Ta2CAs (R3m, #160)
functional: PET-MAD-S 1.6 (machine-learned potential)
elastic constant C44: 144.7 GPa
Poisson's ratio (Hill average): 0.257
longitudinal speed of sound in a polycrystal: 5.092 km/s
transverse speed of sound in a polycrystal: 2.910 km/s
elastic Debye temperature: 398.1 K

Cs2Sr2PAs (P4mm, #99)
functional: sX-LDA
computed band gap: 1.25 eV

ZrPdIn2 (P4/mmm)
functional: GGA-PBEsol
bulk modulus: 119 GPa

LiBaBO3 (C2/m, #12)
functional: r²SCAN
mean electron mass: 0.66 m_e

Lu4Te3SeS3 (C2, #5)
functional: r2SCAN+SOC
energy of formation: -1.83 eV/atom

NbIrNiAl (F-43m, #216)
functional: GGA-PBEsol
energy of formation: -0.54 eV/atom

Nb4Ta4SiGe3 (Amm2, #38)
functional: DFT-LDA
computed band gap: 0.00 eV

AcF2I (P-3m1), -2.4% uniaxial strain along [1-100], other dimensions held
functional: HISS
computed band gap: 5.69 eV

chalcopyrite-type CuPN2, biaxially strained by -2.4% in the (110) plane
functional: r²SCAN
static permittivity: 10.2

CsRb2MnO4 (I-4), on the lattice of CsRb2ReO4
functional: HSE
computed band gap: 3.62 eV

GaAl3AsSb3 (R3m, #160), uniaxial strain ∥ [1-100]: -1.5%
functional: r²SCAN
lowest optical phonon at the zone centre (negative if imaginary): 42.80 cm⁻¹

Cd2NH (R-3m, #166)
functional: DFT-LDA
volume: 12.7 Å³/atom

CdMgSSe (P3m1, #156)
functional: PET-OMat-S (machine-learned potential)
energy of formation: -0.97 eV/atom

ZrGeO4 (I41/a)
functional: DFT-LDA
volume: 10.2 Å³/atom
observed: volume = 10.41 Å³/atom (diffraction)

BeCd3Se4 (R3m, #160)
functional: r²SCAN
energy of formation: -0.71 eV/atom

alpha-WP2, uniaxial strain ∥ [100]: +1.5%
functional: HSEsol
computed band gap: 0.00 eV
observed: unstrained WP2 (Cmc21): band gap = 0 eV (a metal, no gap)

HgPdAu6 (I4/mmm)
functional: HSE
remark: without LO-TO splitting
top optical phonon: 139 cm-1

GaGeTe (C2/m, #12)
functional: BEEF-vdW
remark: doubtful: differences from other cells or methods may come from unequal k-meshes, smearings or other settings
lowest optical phonon at the zone centre (negative if imaginary): 36.52 cm⁻¹

ordered Ba0.5Ca0.5N2 (C2, #5)
functional: r²SCAN
shortest distance from Ca to its first shell of neighbours: 2.332 Å
longest distance from Ca to its first shell of neighbours: 2.869 Å

TlMgBiBr6 (P312)
functional: DFT-LDA
remark: without LO-TO splitting
top optical phonon: 243 cm-1

YWN3 (R3c, #161), uniaxial strain ∥ [11-20]: -3%
functional: r²SCAN
mean transverse strain: 1.372 %

K2SnH6 (Fm-3m)
functional: r2SCAN+SOC
energy of formation: -0.05 eV/atom

ScCo4Zn (F-43m), +4.5% uniaxial strain along [111]
functional: r²SCAN
lattice constant a: 6.804 Å
density: 7.312 g/cm³
mean distance to the nearest neighbour: 2.508 Å
shortest distance from Zn to its first shell of neighbours: 2.770 Å
longest distance from Zn to its first shell of neighbours: 3.005 Å
mean transverse strain: -1.343 %

IrCu2Al (P2/m, #10)
functional: GGA-PBEsol
volume: 12.7 Å³/atom

CuHg2GaTe4 (I-42m, #121)
functional: PET-OMat-S (machine-learned potential)
volume: 32.3 Å³/atom

CoPdGe2Si2 (R-3m, #166)
functional: DFT-LDA
remark: doubtful: it includes the strain energy of another functional's geometry
energy of formation: -0.32 eV/atom

PbZnSe2 (I-42d)
functional: MS2
remark: doubtful: it includes the strain energy of another functional's geometry
energy of formation: -0.43 eV/atom

BaSrMgAs2 (Cmc2_1, #36), P = 1.5 GPa
functional: HISS+SOC
computed smallest direct gap: 1.876 eV

ordered Sr0.75Ca0.25Br2 (I4/mmm, #139)
functional: SevenNet-0 (machine-learned potential)
shear modulus (Hill average): 9.15 GPa
Young's modulus (Hill average): 24.87 GPa
elastic constant C11: 58.40 GPa
elastic constant C12: 15.14 GPa
elastic constant C13: 15.02 GPa
elastic constant C33: 58.51 GPa

33R-SiC, biaxially strained by +3% in the (0001) plane
functional: r²SCAN
lowest optical phonon at the zone centre (negative if imaginary): 85.63 cm⁻¹
mean electronic relative permittivity: 6.770
long-wavelength refractive index (mean over directions): 2.602
birefringence (extraordinary less ordinary index): -0.014
observed: unstrained SiC (phase not stated): electronic permittivity = 6.7 (table mostly at 300 K); unstrained SiC (α (4H or 6H)): size of the birefringence = 0.043 (single crystal, at 589 nm); unstrained SiC (α, P63mc): refractive index = 2.55

Ba3Mg2As4 (C2/m, #12), P = 4.5 GPa
functional: r2SCAN0
computed smallest direct gap: 0.421 eV

In3AlN2As2 (C2, #5)
functional: HSEsol+SOC
computed band gap: 0.61 eV